- MnGa4 in Im-3m: LDA (VWN) (remark: not the ground state) DOS within ~0.2 eV of EF 0.512 states/eV per atom, electron spin polarization in an energy window around EF 35.59 %, max. atomic spin moment ms 0.467 μ_B [measured: ordered moment = 0.8 μB (cubic PtHg4 type, for Mn, 1.5 K, neutron powder diffraction)]
- Ti6Cd2C in Fm-3m: PBEsol+DMFT highest long-lived on-site d-electron moment in the paramagnetic (PM) phase 0.313 μ_B, largest instantaneous d-shell magnetic moment 1.685 μ_B, effective mass enhancement 1.299